Calculated properties

orthorhombic HfZrAl [No. 38], 1 + 1 superlattice; r²SCAN; average bond length from Zr to its 12 closest atoms: 3.074 Å
orthorhombic magnesium titanate (MgTiO3) [No. 63]; GGA-PBEsol; electron effective mass: 1.11 m_0
hexagonal AlAg [No. 187], 1 + 1 superlattice; HSE06; θD from the mean sound velocity: 312.2 K
monoclinic HfZrTiRuN4 [No. 10], 1 + 1 superlattice; LDA; density of states N(E) averaged over approximately EF ± 0.4 eV: 0.619 states/eV per atom
trigonal Hf2NiCu3AlGa [No. 156], 1 + 1 superlattice; optB86b-vdW; density of states N(E) averaged over approximately EF ± 0.4 eV: 0.466 states/eV per atom
orthorhombic Mo2RhCu5 [No. 38]; GGA-PBEsol; mean atomic volume: 13 A^3/atom
CoPt3 [Pm-3m]; PET-OMat-S (machine-learned potential); mean atomic volume: 15 A^3/atom [experiment: volume 14.06 Å³/atom (diffraction)]
monoclinic BaSrCoGe [No. 6], 1 + 1 superlattice; r²SCAN; average bond length from Sr to its 6 closest atoms: 3.178 Å; average bond length from Ba to its 6 closest atoms: 3.282 Å